compound  symmetry  system  measured  method  result
magnesium perchlorate  P-3  -  Mg(ClO4)2 (P21/c): volume 12.82 Å³/atom (296 K, diffraction)  r2SCAN  mean atomic volume 13.5 Å3/atom
CaFe2Ni3  P6/mmm  -  -  r2SCAN  mean atomic volume 14.2 Å3/atom
CuNI  Pnnm  -  -  r2SCAN  mass per unit volume 4.55 g/cm3; ΔE vs. competing phases 11 meV per atom; cohesive energy 3.45 eV per atom
CrTiF5  C2/c  -  -  r2SCAN  enthalpy of formation -3.24 eV per atom
LuSbO4  C2/c  -  -  HSE06  calculated VBM–CBM gap 3.97 eV
Ho5Tl3  P6_3/mcm  -  -  PBE  mean atomic volume 28.9 Å3/atom
SbPCl4F6  P4/n  -  -  r2SCAN+D4  enthalpy of formation -1.88 eV per atom
Cu2ZnTcO6  Fmmm  -  -  r2SCAN  enthalpy of formation -1.19 eV per atom
CaMnSn  P-62m  -  -  r2SCAN  mass per unit volume 4.82 g/cm3; ΔE vs. competing phases 59 meV per atom; cohesive energy 3.34 eV per atom; DOS at EF 0.06 per eV per atom
MoPoCl2  Cm  -  -  r2SCAN+U+rVV10  mean atomic volume 28.3 Å3/atom
Zn3Fe2O6  R3m  -  -  r2SCAN+U  mass per unit volume 5.40 g/cm3; ΔE vs. competing phases 56 meV per atom
zinc hydroxide  Cm  -  Zn(OH)2 (P212121): volume 10.65 Å³/atom (5 K, diffraction)  r2SCAN+rVV10  mean atomic volume 7.8 Å3/atom
LaZnNS  P3m1  -  -  r2SCAN+rVV10  calculated direct band gap 2.73 eV
Gd2OsB6  Pmma  -  -  PBE  mean atomic volume 11.0 Å3/atom
BiSbS3  Pnma  -  -  r2SCAN+rVV10  net magnetization 0.00 μB per atom
Si2OBr6  P4_2nm  -  -  HSE06  calculated VBM–CBM gap 5.50 eV
K3Os2O7  I4/mmm  -  -  r2SCAN  modulus of rigidity (G) 55 GPa; elastic modulus (E) 142 GPa
hafnium oxydifluoride  I4_122  -  -  r2SCAN+rVV10  mass per unit volume 4.70 g/cm3; ΔE vs. competing phases 159 meV per atom; cohesive energy 6.69 eV per atom
cesium calcium chloride  P6_3/mmc  -  -  HSE06  calculated VBM–CBM gap 6.47 eV
MnFe2Ir2Pt  C2/m  -  -  r2SCAN  net magnetization 0.00 μB per atom
Ba2Mn3As2O2  I4/mmm  -  -  r2SCAN  enthalpy of formation -1.64 eV per atom
PrRu2P2  I4/mmm  -  -  r2SCAN  modulus of rigidity (G) 72 GPa; elastic modulus (E) 180 GPa
Rb3SrTlSn3  Cmc2_1  -  -  HSE06  calculated VBM–CBM gap 0.76 eV
RbAg2PO4  I-42m  -  -  HSE06, on the structure from HSE06  high-frequency dielectric constant (HSE06) 3.10
Sr2ZnWO6  P21/c  -  -  r2SCANh  net magnetization 0.00 μB per atom
NaNbO2  P-6m2  -  -  HSE06  calculated VBM–CBM gap 2.14 eV
Rb7O2F3  C2/m  no spin  -  r2SCAN+rVV10  mass per unit volume 3.83 g/cm3; cohesive energy 3.11 eV per atom
ZrVIr6  P4/mmm  -  -  PBE  mean atomic volume 14.9 Å3/atom
lithium boron nitride  I4_1/amd  -  Li3BN2 (P42/mnm): volume 9.45 Å³/atom (diffraction)  r2SCANh  mean atomic volume 9.2 Å3/atom
NaGaS2  C2/c  -  -  vdW-DF3-opt2  mean atomic volume 21.1 Å3/atom
CsZr2Se6  Immm  wavelength: 633, thickness: 10  -  r2SCAN  C* (CIE L*C*h) 12; solar absorption efficiency of a flat surface 60 %; light transmittance τv for a 10-nm-thick layer 67 %; hyperbolic bandwidth 1.57 eV
FeSbO4  P-421m  -  -  HSE06  net magnetization 0.00 μB per atom